First-principles data

Task: estimate the HSE06 hybrid DFT result for Ga3P2As (space group I-4m2).
Answer: computed smallest valence-to-conduction band gap at the same k-point 2.214 eV

Q: What does HSE06 hybrid DFT give for Sr3Ca3SnS8 (space group R-3m)?
A: The computed smallest valence-to-conduction band gap at the same k-point is 2.106 eV.

Q: What does r2SCAN+D3(BJ) give for AuZrPO5 (space group C2/c)?
A: The computed smallest valence-to-conduction band gap at the same k-point is 2.854 eV.

Task: estimate the HSE06 hybrid DFT result for Ga7As6Sb (space group I-4m2).
Answer: computed smallest valence-to-conduction band gap at the same k-point 1.034 eV

Task: estimate the SOGGA11-X result for SrGeNb2O8 (space group C2/m) (biaxially strained by -3% in the (001) plane, cell otherwise fixed).
Answer: computed smallest valence-to-conduction band gap at the same k-point 8.013 eV

Q: What does SOGGA11-X give for BaBr3 (space group P-1)?
A: The computed smallest valence-to-conduction band gap at the same k-point is 4.683 eV.

Q: What does evGW0@r2SCAN give for CuAl2AsS2 (space group I-4m2)?
A: The computed smallest valence-to-conduction band gap at the same k-point is 1.786 eV.

Task: estimate the SCAN+rVV10 result for LN-type zinc metastannate.
Answer: computed smallest valence-to-conduction band gap at the same k-point 1.906 eV
Experiment gives it a band gap of 3.4 eV.

Q: What does AM05 give for roquesite (copper indium sulfide) (remark: doubtful: the gap is so narrow that the bands may be crossed or inverted)?
A: The computed smallest valence-to-conduction band gap at the same k-point is 0.080 eV.
Experimentally, it has a band gap of 1.55 eV (bulk).

Task: estimate the HSE06 hybrid DFT result for TiSiC2 (space group P-4m2) (-1% uniaxial strain along [110]).
Answer: computed smallest valence-to-conduction band gap at the same k-point 1.620 eV

Task: estimate the r2SCANh result for InAlN2 (space group Cm).
Answer: computed smallest valence-to-conduction band gap at the same k-point 2.272 eV
Measurements on Al0.5In0.5N (alloy, wurtzite, P63mc) find an optical gap of 2.56 eV (film, sputtered on sapphire, degenerate n-type 10^20-10^21 cm-3, Burstein-Moss shifted).

Q: What does r2SCAN0 give for rhombohedral ScCuO2 ((11-20) biaxial strain, ε = +0.5%)?
A: The computed smallest valence-to-conduction band gap at the same k-point is 4.707 eV, the strain energy is 0.703 meV atom⁻¹ and the average in-plane normal stress (+ tensile, − compressive) is 1.780 GPa.
Measurements on unstrained ScCuO2 (3-layer polytype, R-3m) find an optical gap of 3.88 eV (powder, UV-vis absorption spectra).